Computed values

When ordered Ta0.5Nb0.5As0.5Sb0.5 in Imm2 is calculated with r²SCAN, the V/N is 19.4 Å³ per atom.
When Sn3Cu4Mg4Sb in P-43m is calculated with PBEsol, the E_f is -0.23 eV atom⁻¹.
We ran Stillinger-Weber (force field) on wurtzite cadmium sulfide in P63mc (at 3 GPa) and found that its V/N is 23.7 Å³ per atom. As measured, CdS (P63mc) at ambient pressure has a volume of 25.12 Å³/atom (diffraction).
We ran r²SCAN on HfGe in Pnma and found that its V/N is 18.2 Å³ per atom.